Simulation summary

| Compound | Symmetry | Case | Functional | Remark | Volume [Å³/atom] | lab value |
|---|---|---|---|---|---|---|
| C6H6N4O2 | #2 | biaxially strained by -1.5% in the (001) plane | PET-OMAD-S+D3(BJ) (machine-learned potential) | - | 9 | unstrained C6H6N4O2 (P-1): volume 9.31 Å³/atom (153 K, diffraction) |
| Ba2HfTaO6 | #123 | - | BEEF-vdW | - | 14 | - |
| Mg3Cd2ZnTe6 | #115 | - | hybrid DFT (HSE06) | - | 33 | - |
| alpha-NiMoO4 | C2/m | +2.4% biaxial strain in the (100) plane | DFT-PBEsol | - | 12 | - |
| C6N6Se3 | #11 | - | MACE-MPA-0+D3(BJ) (machine-learned potential) | - | 15 | C6N6Se3 (Pbca): volume 18.94 Å³/atom (200 K, diffraction) |
| Mn2Fe3Ga3 | #47 | - | MACE-MPA-0 (machine-learned potential) | - | 13 | - |
| Cs3Cu2Cl3IBr | #119 | - | DFT (r2SCAN) | - | 35 | - |
| AuAgBr5 | C2/m | -0.8% biaxial strain in the (100) plane | r2SCAN+D3(BJ) | - | 32 | - |
| NbCo2Fe | P4/mmm | - | DFT (r2SCAN) | not the ground state; doubtful: it relaxed to a cell whose proportions differ from the given one's by over 8% | 13 | - |
| Ir2Co5 | #166 | biaxially strained by +2.25% in the (0001) plane | PET-OMat-S (machine-learned potential) | - | 13 | - |
| Y2Re2CSi2 | #12 | P = 12 GPa | DFT (r2SCAN) | - | 16 | - |
| YLuC3N6 | #146 | - | hybrid DFT (HSE06) | - | 16 | - |
| RhPdNi2Ge2 | P4mm | +0.75% uniaxial strain along [100] | MACE-MPA-0 (machine-learned potential) | - | 14 | - |
| MgFeO2 | #47 | - | DFT-PBEsol | - | 9 | - |
| K2Au2TiTe4 | #21 | - | DFT (r2SCAN) | - | 31 | - |
| HfPd8 | #139 | - | hybrid DFT (HSE06) | - | 15 | - |
| IrCoRhAl4 | Amm2 | -1% biaxial strain in the (001) plane | PET-OMat-S (machine-learned potential) | - | 14 | - |
| Pb2ZnWO6 | #87 | - | DFT-PBEsol | - | 13 | - |
| Cd3Zn5Se4Te4 | R3m | -1.5% uniaxial strain along [0001] | Stillinger-Weber (force field) | - | 27 | - |
| SbAl4BAs6 | #156 | - | DFT (r2SCAN) | - | 23 | - |
| In4Al3As4P3 | #160 | P = 1.5 GPa | MACE-MPA-0 (machine-learned potential) | - | 25 | - |
| TiSiO4 | #65 | - | SCAN | - | 9 | - |
| Fr3K2AgSbP | R3m | - | DFT (r2SCAN) | - | 40 | - |
| VSe3 | Cmcm | at 1 GPa | rev-vdW-DF2 | - | 19 | - |
| 9R Cu | - | - | EAM (force field) | - | 12 | Cu (Fm-3m): volume 11.81 Å³/atom (diffraction) |
| Ti2Si | #140 | - | DFT (LDA) | - | 15 | - |
| Rb2ScAlF4Cl4 | #139 | - | hybrid DFT (HSE06) | - | 21 | - |
| PbCdSnTe3 | #156 | biaxially strained by +2.4% in the (0001) plane | DFT-PBEsol | - | 31 | - |
| MnFe5Pd2 | Pmmm | - | vdW-DF2 | - | 14 | - |
| Hf2Cr3Fe | #166 | - | MACE-MPA-0 (machine-learned potential) | - | 15 | - |
| Zn5HgS4Se2 | P3m1 | - | DFT-PBEsol | - | 21 | - |
| HfSiGe2O8 | #12 | ordered, space group C2/m, 67% unlike pairs | DFT (r2SCAN) | - | 10 | - |